{"formula": "half-Heusler MgNiSb", "sg": "F-43m", "xc": "DFT (LDA)", "volume [Å³ per atom]": 18}
{"formula": "Ta₂Si", "sg": "I4/mcm", "case": "4 GPa", "xc": "PET-OMAD-S (machine-learned potential)", "volume [Å³ per atom]": 16}
{"formula": "GaB₂N₂P", "sg": "I4̄m2", "case": "+1.2% biaxial strain parallel to (001)", "xc": "DFT (PBEsol)", "volume [Å³ per atom]": 10}
{"formula": "ZrRuPtSi₂", "sg": "I4̄m2", "xc": "DFT (r2SCAN)", "volume [Å³ per atom]": 16}
{"formula": "Al", "sg": "Fm-3m", "case": "+1% uniaxial strain along [001]", "observed": "unstrained Al (Fm-3m): volume 16.60 Å³/atom (diffraction)", "xc": "PET-OMAD-S (machine-learned potential)", "volume [Å³ per atom]": 16}
{"formula": "MgAl₂O₄ spinel", "case": "3 GPa", "observed": "MgAl2O4 (Fd-3m) at ambient pressure: volume 9.42 Å³/atom (diffraction)", "xc": "DFT (PBEsol)", "volume [Å³ per atom]": 9}
{"formula": "Heusler HfPd₂Al", "sg": "Fm3̄m", "case": "4 GPa", "xc": "PET-OMAD-S (machine-learned potential)", "volume [Å³ per atom]": 16}
{"formula": "Rh", "sg": "Fm3̄m", "observed": "volume 13.75 Å³/atom (diffraction)", "xc": "DFT (PBE)", "volume [Å³ per atom]": 14}
{"formula": "HfZrBSi", "sg": "P4/mmm", "xc": "MACE-MPA-0 (machine-learned potential)", "volume [Å³ per atom]": 17}
{"formula": "2H graphite (C)", "case": "4 GPa", "observed": "C (P63/mmc) at ambient pressure: volume 8.82 Å³/atom (diffraction)", "xc": "DFT (LDA)", "volume [Å³ per atom]": 8}
{"formula": "zincblende BeS", "xc": "DFT (PBE)", "volume [Å³ per atom]": 15}
{"formula": "YPtSb", "sg": "F4̄3m", "observed": "volume 23.05 Å³/atom (diffraction)", "xc": "rSCAN", "volume [Å³ per atom]": 24}
{"formula": "hexagonal close-packed Mg", "case": "2 GPa", "observed": "Mg (P63/mmc) at ambient pressure: volume 23.24 Å³/atom (diffraction)", "xc": "DFT (r2SCAN)", "volume [Å³ per atom]": 22}
{"formula": "WGeSi", "sg": "I4mm", "xc": "DFT (r2SCAN)", "volume [Å³ per atom]": 14}
{"formula": "Cu", "sg": "Fm-3m", "case": "+0.8% biaxial strain in the (001) plane", "observed": "unstrained Cu (Fm-3m): volume 11.83 Å³/atom (diffraction)", "xc": "DFT (r2SCAN)", "volume [Å³ per atom]": 11}
{"formula": "TiTaN₂", "sg": "P3̄m1", "xc": "MACE-MPA-0 (machine-learned potential)", "volume [Å³ per atom]": 10}
{"formula": "rocksalt CaSe", "case": "2 GPa", "xc": "PBE+D3(BJ)", "volume [Å³ per atom]": 24}
{"formula": "AuCu3-type YPt₃", "observed": "volume 16.93 Å³/atom (diffraction)", "xc": "DFT (r2SCAN)", "volume [Å³ per atom]": 17}
{"formula": "B2 CoAl", "sg": "Pm3̄m", "case": "3 GPa", "xc": "DFT (LDA)", "volume [Å³ per atom]": 11}
{"formula": "HfWNb₂N₄", "sg": "P6̄m2", "xc": "DFT (PBEsol)", "volume [Å³ per atom]": 11}
{"formula": "antifluorite K2Se", "sg": "Fm-3m", "observed": "volume 37.69 Å³/atom (diffraction)", "xc": "DFT (LDA)", "volume [Å³ per atom]": 34}
{"formula": "2H-SiC", "case": "-0.8% biaxial strain parallel to (0001)", "observed": "unstrained SiC (P63mc): volume 10.34 Å³/atom (diffraction)", "xc": "Tersoff (force field)", "volume [Å³ per atom]": 10}
{"formula": "LiAlGeO₄", "sg": "I4̄", "observed": "LiAlGeO4 (R-3): volume 11.98 Å³/atom (diffraction)", "xc": "PET-MAD-S 1.6 (machine-learned potential)", "volume [Å³ per atom]": 12}
{"formula": "zincblende LiI", "sg": "F4̄3m", "observed": "LiI (Fm-3m): volume 27.00 Å³/atom (diffraction)", "xc": "SCAN", "volume [Å³ per atom]": 33}
{"formula": "bcc Li", "observed": "volume 21.63 Å³/atom (293 K, diffraction)", "xc": "DFT (PBE)", "volume [Å³ per atom]": 20}
{"formula": "rocksalt LiF", "observed": "volume 8.17 Å³/atom (diffraction)", "xc": "PET-OMAD-S (machine-learned potential)", "volume [Å³ per atom]": 8}
{"formula": "ordered Ga₀.₅Al₀.₅N", "sg": "R3m", "xc": "PET-OMAD-S+D3(BJ) (machine-learned potential)", "volume [Å³ per atom]": 11}
{"formula": "half-Heusler LiAlSi", "case": "-2% biaxial strain parallel to (110)", "observed": "unstrained LiAlSi (F-43m): volume 17.38 Å³/atom (diffraction)", "xc": "DFT (LDA)", "volume [Å³ per atom]": 16}
{"formula": "NbC", "sg": "Pm3̄m", "observed": "NbC (Fm-3m): volume 11.16 Å³/atom (diffraction)", "xc": "DFT (r2SCAN)", "volume [Å³ per atom]": 14}
{"formula": "alpha-NiS", "observed": "volume 13.71 Å³/atom (300 K, diffraction)", "xc": "DFT (r2SCAN)", "volume [Å³ per atom]": 13}
{"formula": "ordered Al₀.₂₅Ga₀.₇₅N", "sg": "P4̄3m", "xc": "PET-OMat-S (machine-learned potential)", "volume [Å³ per atom]": 11}
{"formula": "CuAu-ordered GaAlAs2", "sg": "P-4m2", "case": "-2.4% uniaxial strain along [001]", "xc": "SevenNet-l3i5 (machine-learned potential)", "volume [Å³ per atom]": 24}